## Ga5AsSb4 in Imm2, +1.5% uniaxial strain along [100]
MACE-MPA-0 (machine-learned potential) results
volume: 29 Å³/atom

## zinc molybdenum nitride Zn3MoN4 in Pmn21
DFT (PBEsol) results
volume: 12 Å³/atom
experiment: volume = 12.33 Å³/atom (295 K, diffraction)

## α-GeTe
DFT (PBEsol) results
volume: 26 Å³/atom
experiment: GeTe (Fm-3m): volume = 26.81 Å³/atom (diffraction)

## lithium niobium oxide LiNbO3 in R3, R3 order with 43% unlike pairs
DFT (PBEsol) results
volume: 11 Å³/atom
experiment: LiNbO3 (R3c): volume = 10.55 Å³/atom (diffraction)

## scacchite (MnCl2)
rev-vdW-DF2 results
remark: not the ground state
volume: 22 Å³/atom

## indium gallium aluminum phosphide In2GaAlP4 in Cm
PET-MAD-S 1.6 (machine-learned potential) results
volume: 23 Å³/atom

## Ba2H3NO6 in P-62m, -1% uniaxial strain along [0001]
DFT (PBEsol) results
volume: 13 Å³/atom
experiment: unstrained Ba2H3NO6 (P-62m): volume = 13.09 Å³/atom (150 K, diffraction)

## lanthanum aluminum germanide LaAlGe in I41md
PET-OMat-S (machine-learned potential) results
volume: 24 Å³/atom
experiment: volume = 23.23 Å³/atom (diffraction)

## tungsten molybdenum sulfide WMo4S10 in Cm, +2% biaxial strain in the (100) plane
PBE+D3(BJ) results
volume: 18 Å³/atom

## indium gallium phosphide InGaP2 in P3m1
DFT (PBE) results
volume: 24 Å³/atom

## lithium tantalum oxide LiTaO3 in R-3c
WC results
volume: 11 Å³/atom
experiment: LiTaO3 (R3c): volume = 10.57 Å³/atom (293 K, diffraction)

## gadolinium gallium aluminum oxide GdGa2AlO6 in R3, +0.75% uniaxial strain along [0001]
DFT (PBEsol) results
volume: 10 Å³/atom